First-principles data

zinc blende magnesium telluride / r2SCAN / volume per atom: 33.8 Å3/atom; vs observed: MgTe (P63mc): volume = 32.42 Å³/atom (diffraction)
Cs2MgSnTe4 (cesium magnesium tin telluride) in I-42m, No. 121 / r2SCAN / volume per atom: 40.3 Å3/atom
CrSiSe3 in R-3, No. 148 / r2SCAN+rVV10 / volume per atom: 22.1 Å3/atom
Rb2InAlF6 (rubidium indium aluminum fluoride) in Fm-3m, No. 225 / HSE06 / volume per atom: 17.7 Å3/atom
ZrMoO5 in C2/c / HSE06 / volume per atom: 17.5 Å3/atom
Sc5Co2In4 intermetallic in Pbam, No. 55 / r2SCAN / volume per atom: 19.7 Å3/atom
Mg6Pd intermetallic in Cmcm, No. 63 / r2SCAN / volume per atom: 20.6 Å3/atom
Y2RhAg intermetallic in P4/mmm, No. 123 / r2SCAN+rVV10 / volume per atom: 21.6 Å3/atom
Tl3BS3 in P21/m / r2SCAN+rVV10 / volume per atom: 24.7 Å3/atom; vs observed: volume = 24.98 Å³/atom (diffraction)
InSnS3 in P-31m / r2SCAN+rVV10 / volume per atom: 24.6 Å3/atom
BaNiO3 (barium nickelate) in P63cm, No. 185, non-spin-polarized / r2SCAN / volume per atom: 13.2 Å3/atom; vs observed: BaNiO3 (P63mc): volume = 13.20 Å³/atom (diffraction)
La2IrCu3 intermetallic in Fmmm, No. 69 / r2SCAN / volume per atom: 20.9 Å3/atom
DySnO3Cl in C2/m, No. 12 / r2SCAN+rVV10 / volume per atom: 15.9 Å3/atom
InAsSe in Pnma, No. 62 / r2SCAN+rVV10 / volume per atom: 26.8 Å3/atom
BaTe3 (barium tritelluride) in P-421m, No. 113 / r2SCANh / volume per atom: 36.2 Å3/atom
Sr2SnO4 (strontium orthostannate) in P42/ncm, No. 138 / HSE06 / volume per atom: 14.8 Å3/atom
GaGeTe3 in P-31m, No. 162 / r2SCAN+rVV10 / volume per atom: 29.9 Å3/atom
Cu2HgSnTe4 in I-42m / r2SCAN+rVV10 / volume per atom: 29.7 Å3/atom
Sc4Sb3Te in Cmmm, No. 65 / r2SCAN+rVV10 / volume per atom: 25.2 Å3/atom
BaLa2O2 (barium lanthanum oxide) in I4/mmm, No. 139 / PBEsol / volume per atom: 32.5 Å3/atom
Lu3TaO7 in C2221 / r2SCANh / volume per atom: 12.7 Å3/atom
Ba2Au3Si (barium gold silicide) in Imm2, No. 44 / r2SCAN+rVV10 / volume per atom: 27.4 Å3/atom
CaGa4O7 (calcium gallium oxide) in C2/c, No. 15 / r2SCAN0 / volume per atom: 13.3 Å3/atom; vs observed: volume = 13.36 Å³/atom (diffraction)
MgSnO3 (magnesium metastannate) in R3c, No. 161 / HSE06 / volume per atom: 11.1 Å3/atom
FeAs4 (iron arsenide) in C2/m, No. 12 / r2SCAN / volume per atom: 18.1 Å3/atom
TlAs3O8 in P-3 / HSE06 / volume per atom: 15.2 Å3/atom
Ti4NbN4 in I4/m / r2SCAN / volume per atom: 10.7 Å3/atom
ScAg5 intermetallic in C2/m, No. 12 / r2SCAN / volume per atom: 17.8 Å3/atom
HfRuGa intermetallic in P-62m, No. 189 / r2SCAN / volume per atom: 16.5 Å3/atom
AgPS in Pnma, No. 62 / rev-vdW-DF2 / volume per atom: 20.8 Å3/atom
FeSi-type manganese monosilicide / optB86b-vdW / volume per atom: 11.4 Å3/atom; vs observed: volume = 11.82 Å³/atom (diffraction)
Sc2GeO5 in Amm2, No. 38 / r2SCAN / volume per atom: 12.2 Å3/atom; vs observed: Sc2GeO5 (C2/c): volume = 12.69 Å³/atom (diffraction)